Task: estimate the DFT-PBEsol result for Zr4InC2Se (P-6m2).
Answer: density of electronic states g(E) within roughly 0.2 eV on either side of the Fermi level 0.219 states/eV per atom, polycrystalline shear modulus in the Voigt-Reuss-Hill approximation 101.3 GPa, Hill-averaged Young's modulus 245.9 GPa, c11 281.7 GPa, c12 71.81 GPa and c13 80.21 GPa

Q: What does DFT-HSE06 give for scheelite ZrGeO4 (+0.75% biaxial strain in the (001) plane)?
A: The wavenumber of the lowest-lying optical phonon at the Brillouin zone centre (negative if imaginary) is 171.5 cm⁻¹.

Task: estimate the DFT-r2SCAN result for Cu3Ni3Sn2 (Fmmm) (+3% biaxial strain in the (100) plane) (remark: without LO-TO splitting).
Answer: highest optical phonon frequency at Γ 246 cm⁻¹

Q: What does PBEsol+SOC give for ZrVRu2 (Fm-3m)?
A: The density of electronic states g(E) within roughly 0.2 eV on either side of the Fermi level is 1.286 states/eV per atom and the average band velocity magnitude at E_F is 2.238 10⁵ m/s.

Task: estimate the DFT-PBEsol result for CaBrF (F-43m).
Answer: ε_s 43.0

Q: What does EAM (force field) give for PtNiCu2 (P4/mmm) (remark: without LO-TO splitting)?
A: The highest optical phonon frequency at Γ is 278 cm⁻¹.

Q: What does DFT-PBEsol give for RbKCl2F2 (Cmcm)?
A: The polycrystalline shear modulus in the Voigt-Reuss-Hill approximation is 8.66 GPa, the Hill-averaged Young's modulus is 23.02 GPa, the highest zone-center phonon frequency of the computed cell is 430.5 cm⁻¹, the ΔH_mix relative to RbClF (I4/mmm) and KClF (I4/mmm) is 4.960 meV/atom, the ν_H is 0.329 and the polycrystalline longitudinal sound velocity is 3.481 km s⁻¹.

Task: estimate the PET-MAD-S 1.6 (machine-learned potential) result for ordered In0.5Ga0.5P0.75As0.25 (P3m1) (remark: without LO-TO splitting).
Answer: highest optical phonon frequency at Γ 370 cm⁻¹

Task: estimate the DFT-PBEsol result for Rb4Ta3NbO12 (Im-3m).
Answer: mean atomic volume 13.0 Å³/atom

Q: What does PET-MAD-S 1.6 (machine-learned potential) give for AlAs (P42/mnm)?
A: The average lattice thermal conductivity at 300 K is 33.43 W/(m K), the 300 K lattice thermal conductivity (LTC) transverse to the c axis is 28.20 W/(m K), the c-axis lattice thermal conductivity at 300 K is 43.90 W/(m K) and the orientation-averaged phonon thermal conductivity at 300 K for isotopically pure material is 33.43 W/(m K).
Measurements on AlAs (F-43m) find a thermal conductivity of 91 W/(m K). Measurements on AlAs (sphalerite, F-43m) find a thermal conductivity of 84 W/(m K) (300 K). Measurements on AlAs (zincblende, F-43m) find a thermal conductivity of 0.91 W/(cm K), or 91 W/(m K) (300 K).

Q: What does DFT-PBEsol give for InGa2Se2 (R3m)?
A: The wavenumber of the lowest-lying optical phonon at the Brillouin zone centre (negative if imaginary) is 71.73 cm⁻¹.

Q: What does DFT-r2SCAN give for WPtAg (P4/nmm) (-2.4% biaxial strain in the (001) plane)?
A: The theoretical bandgap is 0.00 eV.

Q: What does PET-OMat-S (machine-learned potential) give for TaVC (Cm)?
A: The bulk modulus B_0 is 250 GPa.

Q: What does DFT-PBEsol give for SrZn2P2 (I4/mmm) (remark: without LO-TO splitting)?
A: The highest optical phonon frequency at Γ is 300 cm⁻¹.
Experimentally, SrZn2P2 (P-3m1) has a highest zone-centre phonon of 313 cm⁻¹ (film, Raman).

Task: estimate the DFT-PBEsol result for In2GeI4 (C2/m).
Answer: electron effective mass m* 0.18 m₀

Q: What does DFT-PBEsol give for LuTeCl (P4/nmm)?
A: The c33 is 142.6 GPa, the c44 is 32.88 GPa, the ν_H is 0.290, the polycrystalline longitudinal sound velocity is 3.855 km s⁻¹, the polycrystalline transverse sound velocity is 2.096 km s⁻¹ and the Debye characteristic temperature from elastic data is 243.5 K.

Task: estimate the vdW-DF3-opt1 result for ordered Ga0.4Al0.6As (Cm).
Answer: directionally averaged hole effective mass (harmonic mean) 0.160 m₀

Task: estimate the SG4 result for Ge3As4 (I-43d).
Answer: E_f 0.18 eV per atom

Task: estimate the DFT-r2SCAN result for CdSnTe2 (R-3m).
Answer: density ρ 6.710 g/cm³, average nearest-neighbour interatomic distance 3.098 angstrom, a 4.408 angstrom, unit-cell parameter c 42.91 angstrom and ⟨d⟩ from the Cd site to its 6 NNs 3.065 angstrom

Task: estimate the MACE-MPA-0 (machine-learned potential) result for YAuSSe (Cmm2).
Answer: E_f -1.20 eV per atom

Q: What does DFT (LDA) give for Ag2PtF6 (R-3) (+0.75% shear strain between [1-100] and [0001]) (remark: doubtful: it relaxed to a cell whose proportions differ from the given one's by over 8%)?
A: The E_strained − E_unstrained is 0.030 meV/atom and the σ_shear is 0.093 GPa.

Task: estimate the r²SCAN+D3(BJ)-ATM result for InBiV2O8 (I-4m2).
Answer: directionally averaged hole effective mass (harmonic mean) 1.340 m₀ and highest zone-center phonon frequency of the computed cell 912.4 cm⁻¹

Task: estimate the DFT-PBEsol result for BeCd2SeTe2 (P3m1).
Answer: c13 34.39 GPa, c33 97.94 GPa, c44 14.19 GPa, ν_H 0.379, polycrystalline longitudinal sound velocity 3.347 km s⁻¹ and polycrystalline transverse sound velocity 1.476 km s⁻¹

Q: What does DFT-r2SCAN give for MgHfO3 (R-3)?
A: The mean atomic volume is 11.5 Å³/atom.

Q: What does DFT-PBEsol give for LaCuAl2Ga (I4mm)?
A: The c33 is 138.2 GPa, the c44 is 72.12 GPa, the ν_H is 0.233, the polycrystalline longitudinal sound velocity is 5.414 km s⁻¹, the polycrystalline transverse sound velocity is 3.194 km s⁻¹ and the Debye characteristic temperature from elastic data is 395.8 K.

Task: estimate the PET-OMat-S (machine-learned potential) result for ZrNb2N3 (P4/nmm).
Answer: E_f -1.23 eV per atom

Task: estimate the DFT-HSE06 result for 1:2 ordered perovskite Ba3CaTa2O9 (+4.5% shear strain between [1-100] and [11-20]).
Answer: theoretical bandgap 4.77 eV

Q: What does B3LYP+SOC give for BeZnSeTe (R3m)?
A: The theoretical bandgap is 2.03 eV.

Task: estimate the DFT-HSE06 result for monoclinic NiWO4 (remark: not the ground state).
Answer: wavenumber of the lowest-lying optical phonon at the Brillouin zone centre (negative if imaginary) 95.59 cm⁻¹

Q: What does DFT-PBEsol give for ordered Hf0.25Zr0.75O2 (Pmm2)?
A: The wavenumber of the lowest-lying optical phonon at the Brillouin zone centre (negative if imaginary) is 21.12 cm⁻¹, the average ε_∞ is 3.193 and the directionally averaged long-wavelength refractive index is 1.787.

Q: What does DFT-PBEsol give for Ca2Pd3 (Immm)?
A: The wavenumber of the lowest-lying optical phonon at the Brillouin zone centre (negative if imaginary) is 73.19 cm⁻¹, the λ is 0.121 and the electron MFP at 300 K is 24.43 nm.

Task: estimate the DFT-r2SCAN result for Nb2V3Zn (Amm2).
Answer: density ρ 7.429 g/cm³, average nearest-neighbour interatomic distance 2.561 angstrom, a 3.158 angstrom, lattice parameter b 4.513 angstrom, unit-cell parameter c 12.67 angstrom and mean nearest-neighbour (NN) distance of vanadium for a coordination number of 8 2.670 angstrom